PdCo<sub>2</sub>GeSi<sub>2</sub> [P4mm], at 4 GPa | rVV10 | highest spin moment of any atom: 0.629 μB
AuAlI<sub>4</sub> [R-3m] | PBE+D3 | density of states N(E) averaged over approximately E<sub>F</sub> ± 0.2 eV: 1.131 states/eV per atom
SZO (SrZrO<sub>3</sub>) [Cmcm] | vdW-DF | theoretical E<sub>g</sub>^dir: 3.446 eV
ordered Ge<sub>0.5</sub>Si<sub>0.5</sub>O<sub>2</sub> [Cmmm] | GW (G0W0@LDA) | theoretical band gap: 5.47 eV
LiNbO3-type magnesium metasilicate | GGA-PBE | V/N: 8.6 Å3/atom; vs measured: MgSiO3 (Pbca): volume 10.39 Å³/atom (diffraction)
Ni3Cu3Sn2 [R3m] | WC | formation enthalpy: -0.01 eV per atom
ordered Hf<sub>0.25</sub>Ti<sub>0.75</sub>O<sub>2</sub> [C2/m], (001) biaxial strain, ε<sub>∥</sub> = +3.6%, ε<sub>⊥</sub> = 0 | GGA-PBEsol | ΔE vs. the undeformed cell: 44.08 meV atom⁻¹ | mean in-plane stress σ<sub>∥</sub> (positive = tensile): 16.83 GPa
Tl<sub>3</sub>SbS<sub>3</sub> [R3m], [0001]–[1-100] shear strain: +4.5% | GGA-PBEsol | average distance from each atom to its closest neighbor: 2.679 Å | shortest S–neighbor distance in the first coordination shell: 2.455 Å | maximum first-shell S–neighbour separation r<sub>max</sub>: 2.457 Å